Relaxed structures from a DFT study of interstitial Mn in Bi2Te3 (R-3m)

They can include metastable forms and reference structures, such as a clean host or a free molecule. Learned potentials proposed many of the starting structures, and made any amorphous part.

A periodic cell (Bi20MnTe30, charge +3, net moment 4 μB), relaxed in DD-RSH-CAM:
51
Lattice="-10.9873 3.8061 0 -2.1975 6.3435 -10.4599 -2.1975 -8.8809 -10.4599" pbc="T T T"
Bi -13.164 -0.029 -18.864
Bi -8.777 -0.058 -18.844
Te -13.221 2.491 -17.151
Te -10.989 -1.308 -17.083
Te -6.623 -1.339 -17.092
Te -13.208 -2.52 -14.311
Te -8.829 -2.497 -14.299
Te -4.408 -2.478 -14.308
Te -11.018 1.289 -14.327
Te -13.175 5.088 -14.292
Te -6.619 1.289 -14.167
Te -8.769 5.101 -14.202
Bi -6.627 -3.776 -12.585
Bi -13.252 0.003 -12.61
Bi -11.015 3.765 -12.572
Bi -11.033 -3.799 -12.53
Bi -8.922 -0.024 -12.539
Bi -4.366 0.001 -12.493
Bi -13.129 7.53 -12.497
Bi -6.588 3.803 -12.287
Te -8.799 -5.074 -10.49
Te -4.426 -5.11 -10.517
Te -11.041 -1.268 -10.452
Te -6.635 -1.258 -10.505
Te -13.173 2.524 -10.508
Te -10.958 6.321 -10.482
Te -8.827 2.528 -10.427
Te -4.378 2.504 -10.429
Te -2.213 6.322 -10.444
Te -6.586 6.357 -10.418
Bi -4.425 -2.558 -8.647
Bi -2.252 -6.478 -8.468
Bi -8.87 -2.477 -8.437
Bi -6.647 1.245 -8.441
Bi -10.987 1.286 -8.361
Bi -2.09 1.271 -8.396
Bi -8.746 5.049 -8.325
Bi -4.385 5.022 -8.348
Te -4.393 -0.041 -6.768
Te -2.245 -3.854 -6.731
Te -6.642 -3.82 -6.718
Te -8.825 -0.035 -6.641
Te -6.604 3.725 -6.626
Te -2.182 3.744 -6.635
Te -10.981 3.765 -6.607
Mn -4.41 -2.545 -5.236
Te -2.172 -1.278 -3.755
Te -8.778 2.562 -3.783
Te -4.389 2.587 -3.842
Bi -2.235 1.303 -2.091
Bi -6.562 1.381 -2.006
